How well do first-principles methods describe AgSnF6 (P-1)?

### Volume
| source | value | notes |
|---|---|---|
| SevenNet-l3i5 (machine-learned potential) | 16.36 Å³/atom | calculated |
| PBE | 16.5 Å³/atom | calculated |
| PET-OMAD-S (machine-learned potential) | 15.34 Å³/atom | calculated |
| HSEsol | 15.28 Å³/atom | calculated |
| r2SCAN+rVV10 | 13.87 Å³/atom | calculated |
| HSE06 | 16.34 Å³/atom | calculated |
| PBEsol | 15.02 Å³/atom | calculated |
| r2SCAN | 14.53 Å³/atom | calculated |
| LDA | 13.36 Å³/atom | calculated |
| PET-MAD-S 1.6 (machine-learned potential) | 14.6 Å³/atom | calculated |
| MACE-MPA-0 (machine-learned potential) | 16.75 Å³/atom | calculated |
| expt. | 14.73 Å³/atom | diffraction |